According to DFT (PBEsol), ordered Mg₀.₂₅Cd₀.₇₅Te (Cm) (+2.4% (010) biaxial strain) has an E(ε) − E(0) of 7.103 meV atom⁻¹ and a direction-averaged in-plane stress σip (positive for tension) of 1.482 GPa. At the DFT (PBEsol) level, NaH₂N (I4̄) shows a formation energy from the elements of -0.41 eV per atom. When NaH2N (Fddd) is measured, the formation enthalpy is -123.8 kJ/mol (298.15 K). According to DFT (LDA), NaLaZr₂O₆ (Pmma) (Pmma atomic arrangement with 67% mixed pairs) has a directional harmonic mean hole mass ⟨1/mh*⟩⁻¹ of 1.800 m_0. At the LAK level, ordered Sn₀.₇₅Si₀.₂₅O₂ (R3̄) (-1% (0001) biaxial strain) shows a computed smallest direct gap of 2.482 eV. According to PBE+U, GdCo₆Si₆ (P6/mmm) has a computed band gap on the k-point mesh, which may exceed the true gap (0 if below 0.1 eV) of 0.00 eV. According to DFT (LDA), FeSi-type RuSi (P213) has a V/N of 12.8 Å3/atom. According to DFT (PBE), Sc₂AlGaO₆ (R3) has a V/N of 10.5 Å3/atom. According to PET-OMat-S (machine-learned potential), Au₄NiIn₂Sn (Pmm2) has a V/N of 20.3 Å3/atom. According to PW91, LaCrGe3 (P63/mmc) (-2% biaxial strain in the (0001) plane) has a magnetic moment of 0.27 μB/atom. In the lab, unstrained LaCrGe3 (hexagonal, P63/mmc) shows a saturation moment per atom of 0.25 μB. According to PBE+U, Li₃Ni₃VO₈ (R3̄m) has a V/N of 9.6 Å3/atom. At the PET-OMat-S (machine-learned potential) level, NaCrMn₃O₈ (P1̄) shows a G_VRH of 27.76 GPa, a VRH-averaged elastic modulus E of 70.94 GPa, a Poisson's ratio νH in the Hill approximation of 0.278, a polycrystalline P-wave velocity of 5.036 km/s, an aggregate shear-wave velocity VS of 2.794 km/s and a Debye temperature from elastic constants of 391.9 K. At the PET-OMAD-S+D3(BJ) (machine-learned potential) level, ordered W₀.₅Mo₀.₅S₂ (P6̄m2) shows a V/N of 16.4 Å3/atom. According to PET-MAD-S 1.6 (machine-learned potential), hexagonal zinc(II) sulfide has an elastic tensor component C44 of 27.85 GPa, a Poisson's ratio νH in the Hill approximation of 0.309, a polycrystalline P-wave velocity of 5.384 km/s, an aggregate shear-wave velocity VS of 2.833 km/s and a Debye temperature from elastic constants of 349.7 K. As measured, it has a C44 of 28.6 GPa and a Poisson's ratio of 0.31 (single crystal). As measured, ZnS (F-43m) has a transverse speed of sound of 2.78 km/s (from the shear modulus and density) and a Debye temperature of 346 K (from elastic constants, from measured elastic constants). As measured, ZnS (β, F-43m) has a longitudinal speed of sound of 5.51 km/s. At the HSE03 level, InSbSe₂Te (R3m) shows a computed smallest direct gap of 1.145 eV. According to HSE06@PBE, Ga₆AsN₅ (P31m) (+2.4% (0001) biaxial strain, out-of-plane dimension fixed) has a computed E_gap of 1.76 eV. According to DFT (PBE), silicon dioxide (Imma) (-0.8% (100) biaxial strain) has a CBM effective mass of 0.62 m_0. Experiment gives SiO2 (amorphous) an electron mass of 0.5 m_e (film, tunnelling effective mass, thermally grown thin oxide, Fowler-Nordheim tunnelling). According to DFT (r2SCAN), ordered Sn₀.₅Si₀.₅O₂ (C222₁) has a bulk elastic modulus of 12 GPa. At the DFT (r2SCAN) level, dicalcium silicide (Fm3̄m) shows a G_VRH of 27.45 GPa, a VRH-averaged elastic modulus E of 66.80 GPa, an elastic tensor component C11 of 88.91 GPa, an elastic tensor component C12 of 14.51 GPa and an elastic tensor component C44 of 22.35 GPa. According to DFT (PBE), ordered Ta₁.₅Nb₀.₅O₅ (Amm2) (-2.4% (001) biaxial strain) has a CBM effective mass of 1.09 m_0. At the DFT (PBE) level, Ga₅AlN₆ (Cm) (-1.2% (001) biaxial strain) shows a computed smallest direct gap of 2.091 eV. At the PET-MAD-S 1.6 (machine-learned potential) level, Li₂PbWO₆ (P4/m) shows an elastic tensor component C44 of 33.39 GPa. At the PBE+D3(BJ) level, silicon(IV) sulfide (P6₂22) (remark: without LO-TO splitting) shows an ω_max(Γ) of 579 cm-1. When SiS2 (bulk chain structure of edge-sharing tetrahedra, Ibam) is measured, the highest zone-centre phonon is 630 cm⁻¹ (Raman). At the HSEsol level, Ge7Si5 (C2) shows a computed smallest direct gap of 1.128 eV. According to DFT (PBEsol), Ta2Nb2Mo2C3 (C2/m) (+3% biaxial strain in the (001) plane, other dimensions held) has a density of states within about 0.2 eV of the Fermi energy of 0.408 states/eV per atom, an E(ε) − E(0) of 41.10 meV atom⁻¹ and a direction-averaged in-plane stress σip (positive for tension) of 15.95 GPa. According to PET-OMAD-S (machine-learned potential), ZrMg (P4/mmm) (in the PdMg lattice) (remark: without LO-TO splitting) has an ω_max(Γ) of 415 cm-1. According to optB86b-vdW, Sc6GaN7 (R-3m) (remark: doubtful: the gap is so narrow that the bands may be inverted) has a directional harmonic mean hole mass ⟨1/mh*⟩⁻¹ of 0.588 m_0. According to PBE0@PBE, K3GaP2 (C2/c) has a computed smallest direct gap of 2.774 eV. According to DFT (PBEsol), Ga₃N₂Sb (P3m1) (in the Ga₃N₂As lattice) has an average nearest-neighbor distance of 2.103 Å and an average nearest-neighbor distance at the 4-coordinate Sb site of 2.622 Å. According to DFT (PBEsol), NiCoB₂ (P2₁/m) has a V/N of 7.7 Å3/atom. According to DFT (PBEsol), zinc tin trioxide (Pnma) has a V/N of 11.1 Å3/atom. At the DFT (PBEsol) level, hausmannite (trimanganese tetroxide) (remark: not the ground state) shows a density of states within about 0.4 eV of the Fermi energy of 0.286 states/eV per atom, a DOS spin polarization near EF of 36.23 % and a maximum atom-resolved spin moment of 3.783 μ_B. Experimentally, Mn3O4 (I41/amd) has an ordered moment of 3.05 μB (hausmannite, for Mn, 29 K, octahedral B site). According to SevenNet-l3i5+D3(BJ) (machine-learned potential), InBNP (R3m) has a V/N of 14.0 Å3/atom.